Computed values

## Mg2HfTl in P4/mmm
r²SCAN results
average volume per atom: 21.2 Å³ per atom

## RbSbBr₆ in C2/c, no. 15
r2SCAN+rVV10 results
average volume per atom: 32.2 Å³ per atom

## scandium telluride Sc₂Te₃ in R3̄c, no. 167
HSE results
average volume per atom: 30.4 Å³ per atom
experimental value: Sc2Te3 (Fddd): volume = 29.41 Å³/atom (298 K, diffraction)

## cesium niobium nitride CsNbN₂ in Fd3̄m, no. 227
HSE results
average volume per atom: 21.8 Å³ per atom